MgPrPt (P-62m) by r2SCAN (remark: 4f levels left out) → computed band gap 0.00 eV
magnesium metastannate (MgSnO3) (R32) by r2SCANh → computed band gap 4.04 eV; vs observed: MgSnO3 (phase not stated): optical gap = 3.38 eV (film, direct allowed, spray-deposited from 1:1 Mg:Sn solution, annealed at 500 C, Tauc plot)
barium nickel tungstate (Ba2NiWO6) (Fm-3m) by r2SCAN+rVV10 → computed band gap 3.04 eV; vs observed: band gap = 3.2 eV (powder, UV-visible diffuse reflectance)
Ba2ZnUO6 (Fm-3m) by HSE06 → computed band gap 3.62 eV
CuSe2Ta (P63mc) by r2SCAN → computed band gap 0.00 eV
Ruddlesden–Popper KLaO4Ti by HSE06 → computed band gap 4.12 eV; vs observed: band gap = 4.09 eV (powder)
AgAs (P212121) by HSE06 → computed band gap 0.69 eV
cotunnite (lead(II) chloride) by HSE06 → computed band gap 4.81 eV; vs observed: band gap = 4.88 eV (orthorhombic, 298 K)
UMoC2 (Pnma) by r2SCAN → computed band gap 0.00 eV
RbLi3Br4 (I-42m) by r2SCAN → computed band gap 4.97 eV
CsAgBi2S4 (Cmc21) by r2SCAN+D3 → computed band gap 1.02 eV
Li3AgC4 (C2/m) by HSE06 → computed band gap 3.53 eV